First-principles data

compound & symmetry & system & functional & remark & result & observed \\
\hline
Sr$_{2}$ZrSnO$_{6}$ & P4mm & - & PBEsol & - & heat of formation -2.85 eV/atom & - \\
BiAlO$_{3}$ & R3m & (0001) plane strained biaxially by +1.5% & PBE & - & computed bandgap 2.57 eV & - \\
LiInO2 & P4/nmm & - & LDA & - & average volume per atom 11.2 Å³ per atom & - \\
CsAuAgCl$_{3}$ & Ama2 & (001) plane strained biaxially by +2.4% & BLYP & doubtful & hole conductivity effective mass (directional harmonic mean) 3.944 m0 & - \\
Bi$_{2}$FeAlO$_{6}$ & R3 & +2.25% shear deformation between [0001] and [11$\bar{2}$0] & PET-OMat-S (machine-learned potential) & - & total energy per atom referenced to zero strain 0.957 meV/atom; tangential stress 1.112 GPa & - \\
CdHgS$_{2}$ & P3m1 & [11$\bar{2}$0] axis strained uniaxially by +1% & PET-OMat-S (machine-learned potential) & - & total energy per atom referenced to zero strain 0.430 meV/atom; uniaxial stress σ (positive in tension) 0.494 GPa & - \\
GeSiO$_{4}$ & C2 & - & rigid-ion Morse (force field) & - & average volume per atom 17.6 Å³ per atom & - \\
WAs & P6$_{3}$mc & - & r²SCAN & - & density of states within about 0.2 eV of the Fermi energy 0.887 states/eV per atom; average Fermi velocity 3.712 10⁵ m/s & - \\
cubic ScFeS3 & Pm-3m & - & AM05 & doubtful & magnetization M 0.51 Bohr magnetons per atom & - \\
Au$_{4}$SnIn & R3 & external pressure of 8 GPa & PBE & - & average volume per atom 19.2 Å³ per atom & - \\
CsKI$_{2}$ & P$\bar{3}$m1 & - & MACE-MPA-0 (machine-learned potential) & - & wavenumber of the lowest-lying optical phonon at the Brillouin zone centre (negative if imaginary) 42.76 cm⁻¹ & - \\
cubic perovskite LaAlO$_{3}$ & - & (001) plane strained biaxially by -0.8% & GW (G₀W₀@PBE) & - & computed lowest direct band-gap energy E$_{dir}$ 4.881 eV & unstrained LaAlO3 (R-3c): band gap 5.6 eV (single crystal, optical measurement) \\
Ruddlesden-Popper Ba$_{2}$PbO$_{4}$ & I4/mmm & - & PBEsol & without LO-TO splitting & highest Γ-point phonon frequency 557 cm⁻¹ & - \\
Sn$_{4}$Ge$_{2}$SeTe$_{5}$ & P3m1 & (0001) plane strained biaxially by -1.5% & PBE & - & unit-cell parameter a 4.303 Å; lattice constant c 22.54 Å; mass per unit volume 6.144 g cm⁻³; average nearest-neighbor distance 2.954 Å; minimum first-shell distance around Sn 2.878 Å; largest Sn–ligand distance in the first coordination shell 3.375 Å & - \\
Ga$_{2}$PAs & P$\bar{4}$m2 & +2.25% shear deformation between [110] and [001] & PBE & - & average nearest-neighbor distance 2.419 Å; minimum first-shell distance around As 2.457 Å; largest As–ligand distance in the first coordination shell 2.477 Å & - \\
tetragonal K$_{2}$SnCl$_{6}$ & P4/mnc & - & SCAN & doubtful: it includes the strain energy of another functional's geometry & heat of formation -1.71 eV/atom & K2SnCl6 (Fm-3m): formation enthalpy -1518 kJ/mol (single crystal, 298 K) \\
GaNi$_{2}$Al & Fm$\bar{3}$m & - & PBE & - & average volume per atom 12.2 Å³ per atom & - \\
TaNbS$_{4}$ & P$\bar{6}$m2 & (0001) plane strained biaxially by +1.6% & rev-vdW-DF2 & - & average volume per atom 19.3 Å³ per atom & - \\
LiI & P63mc & - & PBEsol & - & wavenumber of the lowest-lying optical phonon at the Brillouin zone centre (negative if imaginary) 28.81 cm⁻¹ & - \\
Cd$_{2}$SSe & P3m1 & [0001] axis strained uniaxially by +0.5% & LDA & without LO-TO splitting & highest Γ-point phonon frequency 273 cm⁻¹ & - \\
InAlSb2 & I-42d & +3% biaxial strain in the (001) plane, other dimensions held & PBE+D3 & doubtful: the gap is so narrow that the bands may be crossed or inverted & computed bandgap 0.10 eV & - \\
HfTiSiGe & Pmmm & - & PBEsol & - & heat of formation -0.50 eV/atom & - \\
NbS$_{2}$ & - & 2D form & PET-MAD-S 1.6 (machine-learned potential) & without LO-TO splitting & highest Γ-point phonon frequency 409 cm⁻¹ & - \\
anti-K2NiF4-type Sr$_{4}$Sb$_{2}$O & - & +6.75% shear deformation between [100] and [001] & PET-OMat-S (machine-learned potential) & - & total energy per atom referenced to zero strain 10.98 meV/atom; tangential stress 1.682 GPa & - \\
Rb4GaVF12 & P-3m1 & -3% uniaxial strain along [0001] & PET-MAD-S 1.6 (machine-learned potential) & - & average volume per atom 16.1 Å³ per atom & - \\
Ni$_{2}$OTe & P3m1 & lattice fixed to that of Mn$_{2}$OTe & r²SCAN & - & computed bandgap 0.00 eV & - \\
beta-CuBr & P63mc & - & GFN1-xTB (tight binding) & - & average volume per atom 24.5 Å³ per atom & volume 23.77 Å³/atom (diffraction) \\
PdSiC & F$\bar{4}$3m & - & PET-OMat-S (machine-learned potential) & - & average volume per atom 13.5 Å³ per atom & - \\
ReTe$_{2}$ & R3m & - & r2SCAN+rVV10 & doubtful: it includes the strain energy of another functional's geometry & heat of formation 0.17 eV/atom & - \\
WTe2 & - & sheet, +2% biaxial strain in its plane & HSEsol & - & computed lowest direct band-gap energy E$_{dir}$ 1.393 eV & - \\
AuBiSe$_{2}$ & R$\bar{3}$m & - & revTPSS & - & computed bandgap 0.00 eV & - \\
WMoS$_{4}$ & - & 2D form & LDA & - & ionisation energy 6.06 eV & - \\